Simulation summary

compound, symmetry, system, theory, remark, result, observed
tetragonal Ti₂AgLaO₆, P4/mmm, biaxially strained by +1.2% in the (001) plane, MACE-MPA-0+D3(BJ) (machine-learned potential), -, "energy relative to the unstrained cell 3.354 meV/atom; mean in-plane stress, positive in tension 3.725 GPa", -
Zn3GeO4, R3m, -, rev-vdW-DF2, -, calculated band gap 0.2 eV, -
Mg3CTe, Pm-3m, +1.2% biaxial strain in the (001) plane, PBEsol, doubtful, static dielectric constant 30, -
orthorhombic monostrontium ruthenate, Imma, -, r2SCAN, doubtful: it includes the strain energy of another functional's geometry, formation energy -2.0 eV per atom, -
rhombohedral Ge₉Si, R3m, biaxially strained by -2.4% in the (0001) plane, PBEsol, -, lattice constant a 3.899 Å; lattice constant c 49.31 Å; density 5.231 g/cm³; mean distance to the nearest neighbour 2.404 Å; shortest distance from Si to its first shell of neighbours 2.389 Å; longest distance from Si to its first shell of neighbours 2.395 Å, -
AlB2-type vanadium diboride, P6/mmm, -, LDA, -, density of states within about 0.2 eV of the Fermi level 0.384 states/eV per atom; mean Fermi velocity 5.125 10⁵ m/s, -
Ti3IrSi4, Pm, +1.6% biaxial strain in the (001) plane, r2SCAN, -, longest distance from Ir to its first shell of neighbours 2.688 Å; strain normal to the (001) plane -1.778 %, -
monoclinic Cd₄SSeTe₂, Pm, under an applied pressure of 2 GPa, GLLB-SC, -, calculated band gap 1.1 eV, -
hexagonal stannic sulfide, P6₃/mmc, -, PBE+D3(BJ), -, volume 22 Å³ per atom, -
NaPb3, P4/mmm, -1.5% biaxial strain in the (110) plane, PBEsol, -, volume 28 Å³ per atom, unstrained NaPb3 (Pm-3m): volume = 29.13 Å³/atom (diffraction)
trigonal MoWS₃Se, P3m1, -1.5% [11̄00] uniaxial strain, PBE+D3(BJ), doubtful, electron effective mass 0.64 electron masses, -
BiSbSe3, Pnma, -, PBE+D3(BJ), -, volume 27 Å³ per atom, -